Compound	Symmetry	Case	Method	Remark	Result	observed
CuBaSbF	#129	(100)-oriented surface, 6.8 Å film	PBEsol+D3(BJ)	-	density of states within about 0.2 eV of the Fermi energy 0.599 states/eV per atom	-
zinc-blende GaP	F-43m	(110) surface, 7.7 Å film	MACE-MPA-0+D3(BJ) (machine-learned potential)	-	γ_surf 0.99 J/m²	surface energy = 0.94 J/m² ((110) face, fracture energy, fracture experiments)
Cu4Pt	#71	neutral platinum vacancy defect (Vac_Pt), 35-atom cell, Cu-rich	PET-MAD-S 1.6 (machine-learned potential)	-	energy of formation 1.09 eV	-
CsCl-type NiBe	-	(110)-oriented surface, 11.0 Å film	PBEsol	-	calculated E_g 0.00 eV	-
Ni2CoFe	#47	(110)-oriented surface, 6.0 Å film	r2SCAN	-	WF 4.98 eV	-
SnCs2I6 double perovskite	-	(111)-oriented surface, 6.7 Å film	PBEsol	-	ionisation energy 5.70 eV	SnCs2I6 (Fm-3m): ionisation energy = 5.94 eV (powder, 300 K, UPS)
ordered Ge0.5Si0.5O2	#4	(100)-oriented surface, 4.4 Å film	PBE+D3(BJ)	-	ionisation energy 8.22 eV	-
FeTeS	#31	(100)-oriented surface, 7.2 Å film	PBE	doubtful: it includes the strain energy of another functional's geometry	γ_surf 0.91 J/m²	-
ordered Sn0.25Si0.25Ge0.5	#1	neutral silicon antisite on the germanium site (Si_Ge) (site 4 of 4), 32-atom cell	r2SCANh	doubtful: the step to a band edge, which was taken from another method's bands, may not hold here	calculated width of the largest electronic gap close to E_F 0.597 eV; calculated energy separation between the highest filled and lowest empty states 0.597 eV	-
wurtzite CdSe	#186	-	PBE	-	a-axis lattice constant 4.388 Å; cell parameter along the c axis 7.160 Å	a = 6.05 Å
trigonal Te	#152	neutral oxygen at an interstitial site (O_i), 27-atom cell	PBEsol	-	greatest distance moved by any host atom 0.416 Å	-
Li2AgNaSe2	#115	-	AM05	-	calculated E_g 1.26 eV	-
ordered Sc0.5In0.5N	#166	neutral scandium antisite on the indium site (Sc_In), 32-atom cell	PBE0	-	calculated width of the largest electronic gap close to E_F 2.893 eV; calculated energy separation between the highest filled and lowest empty states 2.893 eV	-
PdSe2	#205	(100)-oriented surface, 12.4 Å film	PBEsol	-	WF 4.91 eV	PdSe2 (puckered pentagonal layered, Pbca): work function = 4.88 eV (film, 20 layers, Kelvin probe force microscopy)
rhombohedral GeSe	-	(11-20)-oriented surface, 21.5 Å film	SevenNet-0 (machine-learned potential)	-	γ_surf 0.22 J/m²	-
AlSc5N6	#12	-	PET-MAD-S 1.6+D3(BJ) (machine-learned potential)	-	G_Hill 174.0 GPa; E_VRH 410.4 GPa	-
Al2In2S5O	#5	-	WC	doubtful: it includes the strain energy of another functional's geometry	mixing enthalpy with respect to R32 InAlO3 and R32 InAlS3 72.78 meV atom⁻¹	-
Zn4HgAs3	#123	neutral native mercury interstitial (Hg_i), 32-atom cell	PBEsol	-	greatest distance moved by any host atom 0.176 Å	-
PbSn3SeS3	#123	-	LDA	-	highest zone-center phonon frequency of the computed cell 139.3 cm^-1	-
zinc-blende Si0.5Ge0.5	#216	-	LDA	-	V/N 21.1 A^3/atom	-
Janus PtSSe	-	sheet, 1 layer	optB88-vdW	-	calculated E_g 1.49 eV	-
SnPtTe4	C2/m	(100) surface, 16.4 Å film	PBEsol	-	density of states within about 0.2 eV of the Fermi energy 0.415 states/eV per atom	-
B4 MgSe	-	(11-20)-oriented surface, 8.4 Å film	HSE06@PBE	-	ionisation energy 6.97 eV	-
ordered NaCl0.6I0.4	#12	-	PW91	-	average electron effective mass 0.35 mₑ	-